First-principles data

Q: What does PBE give for rhombohedral Mg3 O4 Zn1 [R-3m]?
A: The minimum optical phonon frequency ω_min at the Γ point (imaginary modes negative) is 118.0 cm⁻¹.

Q: What does PBEsol give for Al4PAs3 [Pmm2] (-2.4% biaxial strain in the (001) plane)?
A: The atomic volume is 21.8 Å³/atom.

Task: estimate the GFN1-xTB (tight binding) result for rhombohedral As2 In5 P3 [R3m] (under 3 GPa pressure).
Answer: atomic volume 26.0 Å³/atom

Task: estimate the LDA result for rhombohedral Ga1 O3 Sc1 [R32] (keeping the InGaO₃ lattice).
Answer: electron effective mass 0.42 m₀

Task: estimate the r2SCAN0 result for orthorhombic Na1 O5 V2 [Cmcm].
Answer: highest spin moment of any atom 0.670 μB

Task: estimate the MACE-MPA-0 (machine-learned potential) result for a two-dimensional crystal of Co1 Nb1 Te2 (ε_biax = -2% in plane).
Answer: minimum optical phonon frequency ω_min at the Γ point (imaginary modes negative) 21.78 cm⁻¹

Q: What does rev-vdW-DF2 give for trigonal Se1 Te3 Ti1 W1 [P3m1] (under 2 GPa pressure)?
A: The volumetric strain is -5.383 %.

Task: estimate the GW (G0W0 from PBE) result for tetragonal Br1 I1 K2 [P4/mmm].
Answer: calculated smallest direct gap 5.300 eV

Task: estimate the r2SCAN result for Sr2RuNbO6 [P4/mmm] (remark: doubtful).
Answer: spin polarisation of the electronic states near the Fermi level -78.49 %

Q: What does MEAM (force field) give for trigonal Mn1 Ni2 [P-3m1]?
A: The B0 is 165 GPa.

Q: What does vdW-DF-cx give for alpha-HgI₂ (-2.4% equibiaxial strain in (001)) (remark: doubtful: it relaxed to a cell whose proportions differ from the given one's by over 8%)?
A: The atomic volume is 37.0 Å³/atom.
In experiments on unstrained HgI2 (P42/nmc), the volume is 39.46 Å³/atom (diffraction).

Q: What does HSE06@PBE give for cubic Ge3 N4 [I-43d]?
A: The calculated band gap is 3.35 eV.

Q: What does PBEsol give for hexagonal S2 Sn1 Ta1 [P6₃/mmc]?
A: The electronic density of states near the Fermi level (within about 0.2 eV) is 0.330 states/eV per atom.

Q: What does PW91 give for In5AsSb4 [R3m] (remark: doubtful)?
A: The electronic density of states near the Fermi level (within about 0.2 eV) is 0.038 states/eV per atom.

Q: What does vdW-DF-cx give for tetragonal Ir1 Rh1 [P4/mmm] (-0.75% equibiaxial strain in (001)) (remark: without LO-TO splitting)?
A: The ω_max(Γ) is 224 cm⁻¹.

Q: What does PET-OMat-S (machine-learned potential) give for tetragonal Al1 Co1 Ni1 Ti1 [P4mm]?
A: The minimum optical phonon frequency ω_min at the Γ point (imaginary modes negative) is 157.3 cm⁻¹.